When LaNi$_5$Ge$_3$ (Cmcm) is calculated with r2SCAN meta-GGA, the volume is 14.8 Å³ per atom.

When Hf$_3$ZrSn$_2$C$_2$ (P3m1) is calculated with r2SCAN meta-GGA, the volume is 17.5 Å³ per atom.

When MgRh$_5$Ga$_4$ (P4/mmm) is calculated with r2SCAN meta-GGA, the volume is 13.7 Å³ per atom.

We ran r2SCAN meta-GGA on PdIrF$_6$ (P$\bar{3}$1c) and found that its volume is 12.9 Å³ per atom.

We ran r2SCAN meta-GGA on Pd$_7$Pt$_2$Bi$_2$ (Imm2) and found that its volume is 17.3 Å³ per atom.

We ran r2SCAN+rVV10 on Rb$_2$KCu$_2$Cl$_7$ (I4/mmm) and found that its volume is 24.3 Å³ per atom.

We ran r2SCAN+rVV10 on C$_4$H$_3$KN$_2$O$_2$S (P2/c) and found that its volume is 11.6 Å³ per atom. In experiments on it, the volume is 12.06 Å³/atom (296 K, diffraction).

When Ti$_3$Nb$_2$In$_3$ (Immm) is calculated with r2SCAN meta-GGA, the volume is 19.0 Å³ per atom.

When Rb2Te2O7 (Pbam) is calculated with r2SCAN meta-GGA, the volume is 15.4 Å³ per atom.

When CaAg6Al6 (Immm) is calculated with r2SCAN meta-GGA, the volume is 17.6 Å³ per atom.

When Mn$_4$GeS$_8$ (R$\bar{3}$m) is calculated with r2SCAN meta-GGA, the volume is 19.1 Å³ per atom.

We ran r2SCAN+rVV10 on C$_{16}$H$_{14}$ClNO (P2$_1$) and found that its volume is 9.4 Å³ per atom.

When Y2RuZn4 (P4/nmm) is calculated with r2SCAN meta-GGA, the volume is 18.0 Å³ per atom.

We ran r2SCAN meta-GGA on Ni$_2$RhAl$_3$ (P4/mmm) and found that its volume is 12.3 Å³ per atom.

When Fe$_2$Pd$_6$B (Fm$\bar{3}$m) is calculated with r2SCAN meta-GGA, the volume is 14.0 Å³ per atom.

When Y3Au4Al4 (Immm) is calculated with r2SCAN meta-GGA, the volume is 20.0 Å³ per atom.

We ran r2SCAN meta-GGA on HfTiCoIn (P4mm) and found that its volume is 17.5 Å³ per atom.

When La$_3$PdSn$_3$ (C2/m) is calculated with r2SCAN meta-GGA, the volume is 29.1 Å³ per atom.

We ran r2SCAN+rVV10 on CuIn$_2$Se$_3$I (Cm) and found that its volume is 28.3 Å³ per atom.

When Hf$_2$Ir$_3$Si (R$\bar{3}$m) is calculated with r2SCAN meta-GGA, the volume is 15.9 Å³ per atom.

We ran r2SCAN meta-GGA on Sr6Ag2O (P21/c) and found that its volume is 34.5 Å³ per atom.

We ran r2SCAN meta-GGA on YMgCo (C2/m) and found that its volume is 21.8 Å³ per atom.

When BaIrGa$_3$ (P$\bar{1}$) is calculated with r2SCAN meta-GGA, the volume is 24.1 Å³ per atom.

When Sc$_5$Mg$_2$Pd$_2$Au (P4/mbm) is calculated with r2SCAN meta-GGA, the volume is 21.4 Å³ per atom.

When La4CoPt (C2/c) is calculated with r2SCAN meta-GGA, the volume is 29.7 Å³ per atom.

We ran r2SCAN meta-GGA on La$_5$PdIn$_2$ (Pbam) and found that its volume is 32.0 Å³ per atom.

We ran r2SCAN meta-GGA on YMg$_3$Pd$_4$ (P4/mmm) and found that its volume is 17.3 Å³ per atom.

We ran r2SCAN+rVV10 on C$_{20}$H$_{24}$N$_2$O$_6$S$_2$ (P$\bar{1}$) and found that its volume is 9.0 Å³ per atom.

When Pd$_3$Cu$_2$Au$_6$ (P$\bar{1}$) is calculated with r2SCAN meta-GGA, the volume is 15.8 Å³ per atom.

When lanthanum indate (LaInO$_3$) (R$\bar{3}$c) is calculated with r2SCAN meta-GGA, the volume is 14.1 Å³ per atom. Measurements on LaInO3 (Pnma) find a volume of 13.97 Å³/atom (295 K, diffraction).

We ran r2SCAN meta-GGA on Pd5InSi (P4/mmm) and found that its volume is 15.7 Å³ per atom.

When Rh$_4$Zn$_2$InGa (P4/mmm) is calculated with r2SCAN meta-GGA, the volume is 14.1 Å³ per atom.